Q: What does DFT (PBEsol) give for Ge3SiTa2 (C2)?
A: The K0 is 166 GPa.

Task: estimate the DFT (PBEsol) result for scandium niobate (P2/c) (on the lattice of AlNbO4).
Answer: wavenumber of the lowest-lying optical phonon at the Brillouin zone centre (negative if imaginary) -118.5 cm^-1, average electronic part of the relative permittivity 5.705 and orientationally averaged refractive index in the long-wavelength limit 2.389

Q: What does DFT (LDA) give for Ag3Br6Lu (R3)?
A: The electron effective mass m* is 0.23 m0.

Task: estimate the PBEsol+D3(BJ) result for CaO (F-43m).
Answer: average volume per atom 17.1 Å3/atom
Experimentally, CaO (Fm-3m) has a volume of 13.91 Å³/atom (diffraction).

Task: estimate the SCAN result for L10 PtV (+1.5% biaxial strain in the (100) plane).
Answer: calculated band gap 0.00 eV

Q: What does hybrid DFT (HSE06) give for AuScZn2 (I4/mmm) (on the lattice of ScIrZn2)?
A: The calculated band gap is 0.00 eV.

Q: What does hybrid DFT (HSE06) give for GaIr2Mg (P4/mmm)?
A: The electronic DOS in a window of about ±0.2 eV centered on the Fermi energy is 0.200 states/eV per atom.

Q: What does PET-OMat-S (machine-learned potential) give for Al2B5N6P (R3m) (+1.5% biaxial strain in the (0001) plane) (remark: without LO-TO splitting)?
A: The ω_max(Γ) is 1166 cm^-1.

Task: estimate the DFT (PBEsol) result for Cs3HO4S (P-43m).
Answer: harmonic average of the effective mass of holes over crystal directions 0.518 m0, Hill shear modulus 11.16 GPa, Hill-averaged Young's modulus 28.47 GPa, stiffness matrix element C11 37.41 GPa and stiffness matrix element C12 13.00 GPa

Task: estimate the hybrid DFT (HSE06) result for Mo2PdSe3Te3 (R3).
Answer: calculated band gap 0.00 eV

Task: estimate the hybrid DFT (HSE06) result for At2Br3Cl3Cs3I (Cm) (on the lattice of Fr3At2IBr3Cl3).
Answer: calculated minimum direct band gap 2.995 eV

Task: estimate the PET-OMAD-S+D3(BJ) (machine-learned potential) result for stannite Cu2CdSiTe4 (I-42m) (remark: without LO-TO splitting).
Answer: ω_max(Γ) 364 cm^-1